Simulation summary

AsGaSeSi (P-3m1) by DFT (r2SCAN) → optical dielectric constant calculated with r2SCAN 8.74
NaCuO2 (C2/m), temperature: 300, mass of: Na, mass: 6.9 by Boltzmann equation in the hybrid HSE06, with Na's mass set to 6.9 → HSE06 Boltzmann-transport mean phonon thermal conductivity at room temperature with mass substitution on one element 30.23 W/m-K, κL along the highest-κL direction with one element's mass modified (BTE, HSE06, 300 K) 74.91 W/m-K, lowest directional κL at room temperature from the HSE06 phonon Boltzmann transport equation with one element's mass modified 5.68 W/m-K, κL,max/κL,min at room temperature (HSE06 phonon BTE, mass of one element altered) 13.18, average isotopically pure lattice thermal conductivity at room temperature (BTE, HSE06, atomic mass of one element changed) 30.62 W/m-K, average fractional linewidth Γ/ω at room temperature from the HSE06 phonon BTE with a fictitious mass for one atomic species 2.35 %
BiLiMgNi (F-43m) by hybrid DFT (HSE06) → calculated density 7.44 g cm⁻³, E_compound − E_competing phases 134 meV/atom
MnNiAl2 (P4/mmm) by DFT (PBEsol) → full-QHA αV/3 at room temperature (PBEsol) 10.9 10⁻⁶/K, PBEsol share of the thermal expansion from γ > 0 modes offset by γ < 0 modes at room temperature 0.00 %
GaH8Na6 (Fm-3m) by DFT (PBEsol) → bulk elastic modulus 23 GPa
GaGd3O6 (Cmc21) by hybrid DFT (HSE06) (remark: without scattering by spins) → lattice thermal conductivity κa at room temperature (Boltzmann transport, HSE06 hybrid functional) 4.04 W/m-K, HSE06 phonon thermal conductivity in the b direction at room temperature from Boltzmann transport theory 3.16 W/m-K, κL along c at room temperature (HSE06, phonon BTE) 5.23 W/m-K, κL,avg (300 K, isotopically pure, BTE, HSE06) 4.16 W/m-K, lattice thermal conductivity (LTC) along the highest-LTC direction, HSE06-BTE, 300 K 5.23 W/m-K [lab value: thermal conductivity 3.2 W/(m K) (polycrystal, 98% dense, 295 K, laser flash)]
(SOF3)(BF4) (R3m) by HSE06+D3 → calculated band gap 7.35 eV
Cs6Pt7Ge7 (P-6) by r²SCAN, from the optical spectrum → plasma frequency of the Drude term 2.64 eV
Hg2Mg(110) surface (I4/mmm) by DFT (r2SCAN) → work function 3.95 eV
Br3K5O2 (P4/mbm) by hybrid DFT (HSE06) → calculated min. direct gap 3.28 eV
sodium indate (R-3m) by hybrid DFT (HSE06) → calculated min. direct gap 3.67 eV, calculated Eg (with SOC) 3.59 eV [lab value: band gap 3.9 eV (rhombohedral delafossite, powder, diffuse reflectance spectroscopy), band gap 3.9 eV (powder)]
Al3Ga3Te10Tl2 (R32) by DFT (r2SCAN) → volume 33.8 Å³ per atom
C4TiVW2 (P-3m1) by DFT (r2SCAN) → calculated band gap 0.00 eV
Al2As4CaGa2 (P-3m1) by DFT (r2SCAN) → net spin moment 0.00 μ_B/atom
Cu5K3Se5 (C2221), wavelength: 633, thickness: 10 by r²SCAN+rVV10, for the best-conducting or the mean polarisation → lowest plasmon energy (best-conducting or mean polarization) 1.92 eV
Li2Sn2Te3 (R-3m) by HSE06+D3 → net spin moment 0.00 μ_B/atom
Ba2O5W(100) surface (Pca21) by DFT (r2SCAN) → E_surf 0.74 J m⁻²
CaFe6NaO24TaTi7 (R3) by r²SCAN+U → calculated band gap 1.60 eV
MgS2Zn (P-4m2), temperature: 300 by Boltzmann equation in PET-MAD, on a structure that the potential relaxed and DFT didn't → κC/(κP + κC) at room temperature (phonon BTE, ML potential) 0.33 %, relative weight of the four-phonon channel in the scattering of phonons that carry heat, from MLIP-based Boltzmann transport at room temperature 8.9 %, MLIP-BTE mean free path Λ50 at 50% thermal conductivity accumulation at room temperature 112.8 nm, κL along a at room temperature (MLIP, BTE) 23.12 W/m-K, κL along b at room temperature (BTE, MLIP) 23.12 W/m-K, MLIP-based BTE lattice thermal conductivity along c at room temperature 16.80 W/m-K
Ba2HgS3 (Pnma) by DFT (r2SCAN) → elastic shear modulus 24 GPa, elastic modulus (E) 61 GPa
CdCuLuTe4Zn (R3m) by r²SCAN+rVV10 → elastic shear modulus 21 GPa, elastic modulus (E) 56 GPa
Cs4ZnBeSn2Te8 (Cc) by r²SCAN+rVV10 → E_compound − E_competing phases 2 meV/atom, energy of cohesion 3.02 eV per atom
alpha-vanadyl sulfate (P4/n), temperature: 300 by r²SCAN+U (remark: without scattering by spins) → r2SCAN+U Boltzmann-transport lattice thermal conductivity κl along the highest-κ direction at room temperature 10.65 W/m-K, directionally averaged isotopically pure lattice thermal conductivity κ_lat at room temperature from the Boltzmann transport equation with r²SCAN+U 8.49 W/m-K, a-axis lattice thermal conductivity κ_lat at room temperature (r2SCAN+U, phonon BTE) 10.65 W/m-K, b-axis κL at room temperature from the phonon BTE with r2SCAN+U 10.65 W/m-K, phonon thermal conductivity in the c direction at room temperature from the BTE with r2SCAN+U force constants 4.06 W/m-K
BrCuSeTe (P21/c) by hybrid DFT (HSE06) → calculated band gap 1.81 eV
CuGa5Hf2 (P4/mmm) by phonons alone in r²SCAN, at 300 K → mean free path of conduction electrons at room temperature with the r2SCAN meta-GGA 13.7 nm
GeSbTe (P-3m1) by r²SCAN+rVV10 → hyperbolic bandwidth 0.00 eV, CIELAB chroma 2, L* colour parameter 82, colour coordinate a* -1, b* color value (+ yellow, − blue) -2, smallest eigenvalue of the plasma frequency tensor 1.15 eV
ScTe3 (Cmcm) by r²SCAN+rVV10 → net spin moment 0.00 μ_B/atom
CdO2Zn (Pmn21) by r²SCAN, an upper bound → stabilisation energy of the polar phase relative to the non-polar reference 22.2 meV/atom, barrier height ΔE for switching the polarization from +P to −P 22.2 meV/atom
O5SrTi2 (Pmmn), temperature: 300 by Boltzmann equation in r²SCAN → directionally averaged lattice thermal conductivity κL at room temperature from the r2SCAN phonon BTE 7.03 W/m-K, lattice thermal conductivity along the least conductive direction at room temperature (r2SCAN) 4.26 W/m-K, κph anisotropy (most conductive over least conductive direction) at room temperature in r2SCAN 2.5, r2SCAN average phonon linewidth-to-frequency ratio at room temperature 1.6 %, fractional contribution of intermode tunnelling to κph at room temperature from the phonon Boltzmann equation in r2SCAN 4.96 %
Er15Ga2Si14 (Imm2) by r²SCAN+rVV10 → elastic shear modulus 72 GPa, elastic modulus (E) 174 GPa
Ba4K2O24Sb2Sn7 (P-1) by hybrid DFT (HSE06) → calculated band gap 3.84 eV
Li5Ga7Al3Sn5Sb5 (Pmm2) by r²SCAN+rVV10 → bulk elastic modulus 51 GPa